DFT results

DFT-PBEsol predicts that Ba3ZrTi2O9 (P4mm) (-3.6% biaxial strain in the (001) plane) has a lattice parameter a of 3.918 Å, a unit-cell edge length c of 12.99 Å, a calculated density of 6.188 g/cm³, a nearest-neighbor distance averaged over all atoms of 2.091 Å, a shortest center-to-vertex distance in the Ba coordination polyhedron of 2.721 Å and a maximum first-shell bond length around barium of 3.322 Å.
DFT-PBE predicts that ordered Sn₀.₅Ge₀.₂₅Si₀.₂₅ (R3m) has a lattice parameter a of 4.345 Å, a unit-cell edge length c of 21.27 Å, a calculated density of 4.843 g/cm³, a nearest-neighbor distance averaged over all atoms of 2.646 Å, a shortest center-to-vertex distance in the Sn coordination polyhedron of 2.632 Å and a maximum first-shell bond length around tin of 2.688 Å.
DFT-r2SCAN gives Ba2SrTi3O9 (Cm) a lattice parameter a of 9.782 Å, a lattice constant b of 5.628 Å, a unit-cell edge length c of 6.891 Å, a calculated density of 5.688 g/cm³, a nearest-neighbor distance averaged over all atoms of 2.068 Å and an angle between the a and c axes of the conventional cell of 90.06 °.
DFT-PBE predicts that ordered Zr₀.₅Ti₀.₅Si (Pmmm) (at 12 GPa) has a lattice parameter a of 3.723 Å, a lattice constant b of 3.831 Å, a unit-cell edge length c of 4.208 Å, a calculated density of 5.402 g/cm³, a nearest-neighbor distance averaged over all atoms of 2.671 Å and a shortest center-to-vertex distance in the Si coordination polyhedron of 2.671 Å.
DFT-r2SCAN gives Rb₄Pd₃Ni₃S₈ (C2) (+2% biaxial strain in the (001) plane) a lattice parameter a of 5.995 Å, a lattice constant b of 27.81 Å, a unit-cell edge length c of 5.997 Å, a calculated density of 4.145 g/cm³, a nearest-neighbor distance averaged over all atoms of 2.520 Å and a shortest center-to-vertex distance in the Pd coordination polyhedron of 2.345 Å.
DFT-PBE gives ordered Ge₀.₇Si₀.₃ (R3m) (-0.8% biaxial strain in the (10-10) plane) a lattice parameter a of 4.016 Å, a unit-cell edge length c of 48.67 Å, a calculated density of 4.369 g/cm³, a nearest-neighbor distance averaged over all atoms of 2.422 Å, a shortest center-to-vertex distance in the Si coordination polyhedron of 2.352 Å and a maximum first-shell bond length around silicon of 2.446 Å.
DFT-PBEsol predicts that HfWTi₂O₈ (Pmm2) has a lattice parameter a of 3.961 Å, a lattice constant b of 6.380 Å, a unit-cell edge length c of 8.220 Å, a calculated density of 4.686 g/cm³, a nearest-neighbor distance averaged over all atoms of 1.884 Å and a shortest center-to-vertex distance in the Ti coordination polyhedron of 1.784 Å.
DFT-PBE predicts that MnVO₃ (R3̄) (at 1.5 GPa) has a lattice parameter a of 5.011 Å, a unit-cell edge length c of 14.14 Å, a calculated density of 4.988 g/cm³, a nearest-neighbor distance averaged over all atoms of 1.917 Å, a shortest center-to-vertex distance in the Mn coordination polyhedron of 2.028 Å and a maximum first-shell bond length around manganese of 2.201 Å.
DFT-r2SCAN predicts that TiRuTe (F4̄3m) has a lattice parameter a of 6.106 Å, a calculated density of 8.069 g/cm³, a nearest-neighbor distance averaged over all atoms of 2.644 Å, a shortest center-to-vertex distance in the Ru coordination polyhedron of 2.644 Å and a maximum first-shell bond length around ruthenium of 2.644 Å.
DFT-PBEsol gives MoFe2B4 (Immm) (-1% uniaxial strain along [010]) a lattice parameter a of 2.976 Å, a lattice constant b of 3.038 Å, a unit-cell edge length c of 12.56 Å, a calculated density of 7.339 g/cm³, a nearest-neighbor distance averaged over all atoms of 1.939 Å and a shortest center-to-vertex distance in the B coordination polyhedron of 1.787 Å. As measured, MoFe2B4 (Immm) has a = 2.987, b = 3.097, c = 12.75 Å (single crystal, 293 K, single-crystal X-ray diffraction, on the paper's own axes).
DFT-PBE predicts that AlTaO₄ (I4₁md) (+1.5% biaxial strain in the (001) plane) has a lattice parameter a of 6.632 Å, a unit-cell edge length c of 5.908 Å, a calculated density of 6.950 g/cm³, a nearest-neighbor distance averaged over all atoms of 1.923 Å, a shortest center-to-vertex distance in the O coordination polyhedron of 1.908 Å and a maximum first-shell bond length around oxygen of 2.053 Å. Measurements on unstrained AlTaO4 (alumotantite, Pbcn) find a density of 7.47 g/cm³.
DFT (LDA) predicts that TaNbO₅ (Pm) (-2% uniaxial strain along [001]) has a lattice parameter a of 3.807 Å, a unit-cell edge length c of 6.577 Å, a calculated density of 6.337 g/cm³, a maximum first-shell bond length around oxygen of 2.206 Å and an average strain perpendicular to the loading direction of 0.859 %.
DFT-r2SCAN gives Sc₂O₃ (C2/m) (-3.6% uniaxial strain along [001]) a lattice parameter a of 12.04 Å, a lattice constant b of 3.189 Å, a unit-cell edge length c of 6.534 Å, a calculated density of 3.857 g/cm³, a nearest-neighbor distance averaged over all atoms of 2.032 Å and a shortest center-to-vertex distance in the Sc coordination polyhedron of 2.008 Å. As measured, unstrained Sc2O3 (body-centred cubic, Ia-3) has a density of 3.864 g/cm³.
DFT-PBE gives Ga3AlAs2Sb2 (R3m) (+2.25% biaxial strain in the (0001) plane) a lattice parameter a of 4.340 Å, a unit-cell edge length c of 41.02 Å, a calculated density of 4.686 g/cm³, a nearest-neighbor distance averaged over all atoms of 2.573 Å, a shortest center-to-vertex distance in the Sb coordination polyhedron of 2.671 Å and a maximum first-shell bond length around antimony of 2.698 Å.
PBE+D3(BJ) gives CdI2-type MgI₂ (+1.2% biaxial strain in the (0001) plane) a lattice parameter a of 4.170 Å, a unit-cell edge length c of 6.780 Å, a calculated density of 4.523 g/cm³, a nearest-neighbor distance averaged over all atoms of 2.924 Å, a shortest center-to-vertex distance in the I coordination polyhedron of 2.924 Å and a maximum first-shell bond length around iodine of 2.924 Å. As measured, unstrained MgI2 (CdI2 type, P-3m1) has a = 4.14 Å. As measured, unstrained MgI2 (P-3m1) has a density of 4.43 g/cm³ (observed density).
DFT-PBE gives a 2D sheet of SnSSe a lattice parameter a of 3.790 Å, a lattice constant b of 6.550 Å, a nearest-neighbor distance averaged over all atoms of 2.652 Å and a geometric thickness (center to center of the outermost atoms) of 3.256 Å.
r2SCAN+rVV10 gives SnReS₄ (P2/m) (at 6 GPa) a lattice parameter a of 5.149 Å, a lattice constant b of 3.319 Å, a unit-cell edge length c of 6.404 Å, a calculated density of 6.583 g/cm³, a nearest-neighbor distance averaged over all atoms of 2.397 Å and a shortest center-to-vertex distance in the Sn coordination polyhedron of 2.557 Å.
PBE+D3(BJ) gives TaWS₂Se₂ (P3m1) a lattice parameter a of 3.290 Å, a unit-cell edge length c of 12.35 Å, a calculated density of 8.416 g/cm³, a nearest-neighbor distance averaged over all atoms of 2.480 Å, a shortest center-to-vertex distance in the S coordination polyhedron of 2.426 Å and a maximum first-shell bond length around sulfur of 2.451 Å.
DFT (LDA) gives HfVSiO₆ (P3m1) (at 10 GPa) a lattice parameter a of 3.388 Å, a unit-cell edge length c of 7.795 Å, a calculated density of 7.574 g/cm³, a nearest-neighbor distance averaged over all atoms of 1.908 Å and a mean Si-site bond distance (CN = 8) of 1.954 Å.
DFT-PBEsol predicts that Na₅NiSO₂ (P4/mmm) has a lattice parameter a of 4.555 Å, a unit-cell edge length c of 7.993 Å, a calculated density of 2.380 g/cm³, a nearest-neighbor distance averaged over all atoms of 2.187 Å, a shortest center-to-vertex distance in the S coordination polyhedron of 3.016 Å and a maximum first-shell bond length around sulfur of 3.221 Å. Measurements on Na5NiSO2 (P4/mmm) find a = 4.582, c = 8.141 Å (diffraction).
DFT-PBEsol gives cotunnite-type PbF₂ (-0.5% biaxial strain in the (010) plane) a lattice parameter a of 6.376 Å, a lattice constant b of 3.881 Å, a unit-cell edge length c of 7.625 Å, a calculated density of 8.633 g/cm³, a nearest-neighbor distance averaged over all atoms of 2.425 Å and a shortest center-to-vertex distance in the Pb coordination polyhedron of 2.412 Å. In the lab, PbF2 (Pnma) shows a = 6.427, b = 3.891, c = 7.636 Å (diffraction, on the paper's own axes). In the lab, unstrained PbF2 (orthorhombic, Pnma) shows a density of 8240 kg/m³, or 8.24 g/cm³ (298 K).
DFT-PBE gives 4H-SiC (-1.2% biaxial strain in the (0001) plane) a lattice parameter a of 3.057 Å, a unit-cell edge length c of 10.15 Å, a calculated density of 3.242 g/cm³, a nearest-neighbor distance averaged over all atoms of 1.877 Å, a shortest center-to-vertex distance in the Si coordination polyhedron of 1.876 Å and a maximum first-shell bond length around silicon of 1.901 Å. Experimentally, unstrained SiC (4-layer polytype, P63mc) has a density of 3.2 g/cm³ (ceramic, sintered, mixed 4H/6H, powder with 1.69 wt% O). Experimentally, unstrained SiC (4H, P63mc) has a = 3.07 Å (300 K).
DFT-PBE gives YScInN₃ (I4mm) a lattice parameter a of 3.345 Å, a unit-cell edge length c of 14.17 Å, a calculated density of 6.091 g/cm³, a nearest-neighbor distance averaged over all atoms of 2.279 Å, a shortest center-to-vertex distance in the In coordination polyhedron of 2.273 Å and a maximum first-shell bond length around indium of 2.576 Å.
PBE+U predicts that Li₂V₆TlO₁₂ (P3̄) has a lattice parameter a of 9.438 Å and a unit-cell edge length c of 2.913 Å.
DFT-PBEsol predicts that Zr₂CN (P4/mmm) has a lattice parameter a of 3.261 Å, a unit-cell edge length c of 4.609 Å, a calculated density of 7.061 g/cm³, a nearest-neighbor distance averaged over all atoms of 2.304 Å, a shortest center-to-vertex distance in the Zr coordination polyhedron of 2.304 Å and a maximum first-shell bond length around zirconium of 2.306 Å.
DFT-PBEsol predicts that cubic perovskite CaSnO3 (Pm-3m) (at 2.5 GPa) has a lattice parameter a of 4.006 Å, a calculated density of 5.339 g/cm³, a nearest-neighbor distance averaged over all atoms of 2.169 Å and a mean Sn-site bond distance (CN = 6) of 2.003 Å. When CaSnO3 (Pm-3m) at ambient pressure is measured, a = 3.8 Å (diffraction). When CaSnO3 (perovskite type, Pnma) at ambient pressure is measured, the density is 5.572 g/cm³ (X-ray cell volume).
DFT (LDA) predicts that ordered ZnS₀.₅Se₀.₅ (P4/mmm) (at 2 GPa) has a lattice parameter a of 3.584 Å, a unit-cell edge length c of 5.083 Å, a calculated density of 6.148 g/cm³, a nearest-neighbor distance averaged over all atoms of 2.535 Å and a mean Zn-site bond distance (CN = 6) of 2.537 Å.
DFT-PBE predicts that ZrW2TiSi4 (Pm) (+1.5% biaxial strain in the (001) plane) has a lattice parameter a of 4.999 Å, a lattice constant b of 4.042 Å, a unit-cell edge length c of 6.118 Å, a calculated density of 8.318 g/cm³, a nearest-neighbor distance averaged over all atoms of 2.563 Å and a shortest center-to-vertex distance in the W coordination polyhedron of 2.592 Å.
DFT-PBE predicts that AuCuSn₂ (P6̄m2) has a lattice parameter a of 4.310 Å, a unit-cell edge length c of 10.71 Å, a calculated density of 9.596 g/cm³ and a nearest-neighbor distance averaged over all atoms of 2.687 Å.
DFT-PBE predicts that CoAuAs₂S₂ (P2₁) (-3% biaxial strain in the (010) plane) has a lattice parameter a of 5.701 Å, a lattice constant b of 6.084 Å, a unit-cell edge length c of 5.785 Å, a calculated density of 7.778 g/cm³, a nearest-neighbor distance averaged over all atoms of 2.314 Å and a shortest center-to-vertex distance in the As coordination polyhedron of 2.287 Å.
DFT-PBE gives WPdGe (P6̄2m) a lattice parameter a of 6.329 Å, a unit-cell edge length c of 4.000 Å, a calculated density of 13.03 g/cm³ and a nearest-neighbor distance averaged over all atoms of 2.499 Å.
DFT-PBEsol predicts that PtAl (R3̄m) has a lattice parameter a of 2.895 Å, a unit-cell edge length c of 12.12 Å, a calculated density of 12.57 g/cm³ and a nearest-neighbor distance averaged over all atoms of 2.622 Å. Experimentally, PtAl (P213) has a density of 12.8 g/cm³ (X-ray).